Simulation summary

compound & theory & remark & volume [Å³/atom] & measured \\
\hline
C11b Ni$_{2}$Ta & EAM (force field) & doubtful: it relaxed to a cell whose proportions differ from the given one's by over 8% & 12.7 & volume 13.23 Å³/atom (diffraction) \\